Simulation summary

| Formula | Space group | Case | Functional | Remark | Result | experiment |
|---|---|---|---|---|---|---|
| CdCu2GeSeTe3 | Cm | (001) plane strained biaxially by +1.5% | r2SCAN | - | distance from tellurium to the furthest atom in its first coordination sphere 2.871 angstrom; perpendicular strain ε⊥ along the (001) normal -1.898 % | - |
| Cl2Mg2Se | P-3m1 | - | r2SCAN+D3(BJ) | - | mean atomic volume 21 Å³/atom | - |
| anatase titanium dioxide | I41/amd | under uniaxial strain of +0.8% in the [001] direction | PBEsol | - | softest optical mode frequency at q = 0 (negative if unstable) 137.0 cm⁻¹; lattice thermal conductivity at 300 K, averaged over x, y and z 9.312 W/mK; c-axis lattice thermal conductivity at 300 K 6.402 W/mK | TiO2 (I41/amd): thermal conductivity 4.3 W/(m K) (film, 345 nm, along c, 295 K, time-domain thermoreflectance); TiO2 (anatase, I41/amd): thermal conductivity 5.7 W/(m K) (300 nm polycrystalline sputtered film, through-thickness, electrical conductivity below 3 S/m, pulsed light heating thermoreflectance) |
| scheelite-type barium tungstate | - | (001) plane strained biaxially by +3% | PBEsol | - | static dielectric constant ε0 10 | unstrained BaWO4 (scheelite, I41/a): static permittivity 8.1 (ceramic, at microwave frequency) |
| MoRu6Ti | P4/mmm | - | PBEsol | - | lattice parameter along the a axis 3.813 angstrom; lattice constant c 7.598 angstrom; theoretical density 11.28 g/cm³; average distance from each atom to its closest neighbor 2.681 angstrom | - |
| AlN2Sc | I41/amd | (001) plane strained biaxially by +0.75% | r2SCAN | - | mean atomic volume 10 Å³/atom | - |
| Hg2ZnSeTe2 | Imm2 | at 3 GPa | PET-OMat-S (machine-learned potential) | - | softest optical mode frequency at q = 0 (negative if unstable) 11.29 cm⁻¹ | - |
| AgAlS2 (silver aluminum sulfide) | P3m1 | +1.5% biaxial (11-20) strain at constant perpendicular cell length | r2SCAN | - | computed band gap 2.2 eV | unstrained AgAlS2 (I-42d): band gap 3.19 eV (single crystal, 300 K, thermoreflectance) |
| Ba2CN2Br2 | C2/m | -1.5% biaxial strain in the (001) plane | PBEsol | - | mean atomic volume 26 Å³/atom | - |
| Zn4STe3 | Cm | - | r2SCAN | - | harmonic mean of the directional hole effective masses 0.254 m0 | - |
| wurtz-kesterite copper zinc silicon sulfide | - | (001) plane strained biaxially by +1.5% | PBEsol | - | static dielectric constant ε0 10 | - |
| AlInN3Sc | P3m1 | external pressure of 4 GPa | PBEsol | without LO-TO splitting | highest phonon wavenumber at q = 0 (without LO–TO splitting) 676 cm⁻¹ | - |
| Cd2Mg2STe3 | Cm | -3.6% biaxial (001) strain at constant perpendicular cell length | PET-MAD-S 1.6 (machine-learned potential) | - | strain energy Es 25.19 meV per atom; average in-plane stress (tensile positive) -3.811 GPa | - |
| SO2 (sulfur dioxide) | Ama2 | - | PBEsol | - | mean atomic volume 15 Å³/atom | SO2 (Aea2): volume 18.45 Å³/atom (143 K, diffraction) |
| MoO6Y3 | R-3 | - | GAM | - | largest local spin magnetic moment μ_spin 2.559 μ_B | - |
| rock-salt titanium nitride | Fm-3m | (111) plane strained biaxially by -2.4% | MEAM (force field) | - | mean atomic volume 9 Å³/atom | unstrained TiN (Fm-3m): volume 9.51 Å³/atom (diffraction) |
| NH4CdCl3-type rubidium lead iodide | - | - | r2SCANh+SOC | - | computed band gap 2.5 eV | - |
| Cd5Se4Te | C2/m | - | LDA | - | ΔHf -0.4 eV atom⁻¹ | - |
| Co5Ru | P-62m | - | optB88-vdW | - | magnetic moment per atom 0.9 μB per atom | - |
| stannite copper cadmium tin selenide | I-42m | (100) plane strained biaxially by -3.6% | LDA | - | softest optical mode frequency at q = 0 (negative if unstable) 35.04 cm⁻¹ | - |
| Al2Ta | Cmcm | - | r2SCAN | - | electronic density of states near the Fermi level (within about 0.2 eV) 0.296 states/eV per atom | - |
| OSc4 | Pm-3m | - | PBEsol | - | softest optical mode frequency at q = 0 (negative if unstable) 213.2 cm⁻¹ | - |
| Hg3SSe2 | P3m1 | under uniaxial strain of -2.4% in the [11-20] direction | PET-MAD-S 1.6 (machine-learned potential) | without LO-TO splitting | highest phonon wavenumber at q = 0 (without LO–TO splitting) 263 cm⁻¹ | - |
| Ag9Li | P4/mmm | - | HSE06 | doubtful: it relaxed to a cell whose proportions differ from the given one's by over 8% | mean atomic volume 17 Å³/atom | - |